Computed values

Crystal  Symmetry  Case  Functional  Remark  Result  expt.
ordered Mg0.5Zn0.5O  R3m, rhombohedral  (10-10)-plane biaxial strain: -2.25%, cell clamped out of plane  PET-OMAD-S (machine-learned potential)  without LO-TO splitting  maximum zone-center phonon frequency (no LO-TO splitting) 573 1/cm  -
CrB4  Immm  +1% biaxial strain in the (010) plane  PBEsol  -  volume 7.4 A^3/atom  unstrained CrB4 (Immm): volume = 7.45 Å³/atom (diffraction)